First-principles data

Crystal  Space group  System  Theory  Remark  Result  measured
Ca4Zr4TiGe7O28  P1  -  DFT (r2SCAN)  -  net magnetic moment 0.00 μB/atom  -
PdGa7Al8Sb16  P1  -  DFT-PBEsol  -  net magnetic moment 0.00 μB/atom  -
calcite-type ScBO3(01-12) surface  -  -  DFT (r2SCAN)  -  surface energy 1.13 J/m2  -
Ag8Ga7BSe8S8  P1  -  r2SCANh  -  net magnetic moment 0.00 μB/atom  -
Be8Sn8BiAs12P3(100) surface  C2  -  DFT (r2SCAN)  may be polar  surface energy 0.88 J/m2  -
MoSe11F72  P-3  -  hybrid DFT (HSE06)  -  calculated band gap 6.01 eV  -
Ca6TiO8  Fm-3m  -  r2SCAN+U  -  volume 13.9 Å³/atom  -
SiO2  Cm  -  r2SCAN+rVV10  -  volume 18.3 Å³/atom  volume = 18.43 Å³/atom (298 K, diffraction)
AuSc16Mo7O48  Fmmm  -  DFT (r2SCAN)  -  formation energy -2.92 eV/atom  -
TiZn2Ga  P4/mmm  -  DFT (r2SCAN)  -  formation energy -0.37 eV/atom  -
Zr2Te  Pnma  -  DFT (r2SCAN)  -  formation energy -0.74 eV/atom  -
Na6Si2Se7  C2/c  -  DFT (r2SCAN)  -  volume 25.8 Å³/atom  volume = 25.80 Å³/atom (diffraction)
PbZrO3  Amm2  -  DFT (r2SCAN)  -  electronic permittivity by r2SCAN 5.49  PbZrO3 (Pbam): electronic permittivity = 4.8
YPd2Si2(112) surface  I4/mmm  -  DFT-PBEsol  -  work function 4.38 eV  -
MoPt5  C2/m  -  DFT (r2SCAN)  -  bulk modulus 285 GPa  -
Y15Bi16MoO48  R3  -  hybrid DFT (HSE06)  -  calculated band gap 2.25 eV  -
Mg3SeS2  P-3m1  -  HSEsol  -  calculated least direct gap 3.91 eV; density 3.30 g/cm³; energy above competing phases 11 meV/atom  -
Rh3Ge7(321) surface  Im-3m  -  DFT (r2SCAN)  -  surface energy 0.92 J/m2  -
Li2CaGeO4(100) surface  I-42m  -  r2SCAN+rVV10  -  surface energy 1.31 J/m2  -
clausthalite (PbSe)  -  -  hybrid DFT (HSE06)  -  formation energy -0.61 eV/atom  formation enthalpy = -102.9 kJ/mol (298 K)
Cu7Si2  P-3m1  -  RPBE  -  adsorption energy of H by RPBE -0.22 eV; adsorption energy of OH by RPBE -0.57 eV; adsorption energy of H less that of OH by RPBE 0.34 eV  -
HfZr2Ir  I-42m  -  DFT (r2SCAN)  -  surface energy of the lowest termination of the easiest face 1.67 J/m²  -
Fe8Al3  R-3m  -  DFT (r2SCAN)  -  mean surface energy of the equilibrium shape 2.095 J/m²; flatness of the equilibrium shape 1.07; elongation of the equilibrium shape 1; formation energy of a 5 nm particle 0.060 eV per atom  -
La2Co(40-1) surface  C2/m  spin-unpolarized  r2SCAN+rVV10  -  surface energy 0.90 J/m2  -
Y7BiMn8Te8O48  P-1  -  r2SCAN+U  -  density 5.63 g/cm³; energy above competing phases 2 meV/atom  -
Sr2FeO4  I4/mmm  -  r2SCAN+U  -  formation energy -2.52 eV/atom  -
ZrFeCo(211) surface  Imma  slab: large  RPBE  -  adsorption energy of O by RPBE -2.581 eV  -
Eu2PdGe  Amm2  -  r2SCAN+rVV10  -  volume 25.5 Å³/atom  -
Pt  Pm-3m  spin-unpolarized  DFT (r2SCAN)  -  volume 15.6 Å³/atom  Pt (Fm-3m): volume = 15.09 Å³/atom (diffraction)
K16Na16PbO3(TeO3)15  P3  -  hybrid DFT (HSE06)  -  calculated band gap 3.55 eV  -
ErCu4Au  F-43m  -  DFT (r2SCAN)  4f moments left out  net magnetic moment 0.00 μB/atom  -
DyRhBi  P-62m  -  r2SCAN+rVV10  -  volume 21.7 Å³/atom  -